Computed values

Formula & Symmetry & Theory & Calculated band-gap energy [eV] & experiment \\
\hline
niobium-germanium & No. 221 & SCAN & 0.00 & Nb3Ge (Pm-3n): band gap 0 eV (a metal, no gap) \\
Cl$_6$CsPb$_2$Rb & No. 123 & HSE06@PBE & 2.51 & - \\